Simulation summary

We ran DFT-PBEsol on a tetragonal Na4IrO4(0 0 1) slab (#87) (7.0 Å thick) and found that its WF is 3.31 eV.

When a sheet of Janus SnSSe (P3m1) (3 layers) is calculated with PBE+D3, the calculated min. direct gap is 0.973 eV.

We ran DFT-PBE on zirconium-site titanium in rock-salt ZrN (#225) (1 out of 16) and found that its electronic density of states near the Fermi level (within about 0.4 eV) is 0.336 states/eV per atom.

When a two-dimensional crystal of CdI2-type HfS2 (1-layer) is calculated with r2SCAN+D3(BJ), the average nearest-neighbour interatomic distance is 2.537 angstrom, the separation of the outermost nuclei along the surface normal is 2.866 angstrom and the lattice parameter along the a axis is 3.627 angstrom.

We ran DFT-PBEsol on WSnO4 (Cmmm) and found that its volume per atom is 12.0 Å³ per atom. Measurements on WSnO4 (Pnna) find a volume of 13.65 Å³/atom (diffraction).

When a sheet of Sb2OTe2 (C2/m) (2 layers) is calculated with PBEsol+D3(BJ), the m_h* (harmonic average over directions) is 0.444 m₀.

When tetragonal Mg5CdPb6O12 (#107) is calculated with rVV10, the calculated VBM–CBM gap is 0.88 eV.

When a neutral Ga vacancy (site 1 of 4) in Ga4Al4P5As3 (P1) (32-atom cell) is calculated with DFT-PBE (remark: doubtful: the moment doesn't fit the electron count, so bands are partly filled on this k-mesh), the calculated largest spacing between adjacent energy levels near the Fermi level is 0.990 eV and the calculated occupied-unoccupied gap is 0.000 eV.

When a neutral missing phosphorus atom in orthorhombic AlP (#44) (-1% biaxial strain in the (110) plane, 32-atom supercell) is calculated with DFT-PBEsol, the net magnetic moment of the simulation cell (spin only) is 0.998 μB and the largest on-site spin moment is 0.066 μB.

We ran HSE06@PBE on the (010) surface of SnGeTe2 (Cm) (12.9 Å film) and found that its electron affinity χ is 3.89 eV.

When a neutral Ga-on-As antisite (site 1 of 5) in Ga4AlAs5 (R3m) (30-atom cell, from the pure elements) is calculated with MACE-MPA-0 (machine-learned potential), the defect formation enthalpy ΔH_f is 1.35 eV.

When orthorhombic Hf3MoN4 (#31) is calculated with DFT (LDA), the electronic density of states near the Fermi level (within about 0.4 eV) is 0.384 states/eV per atom.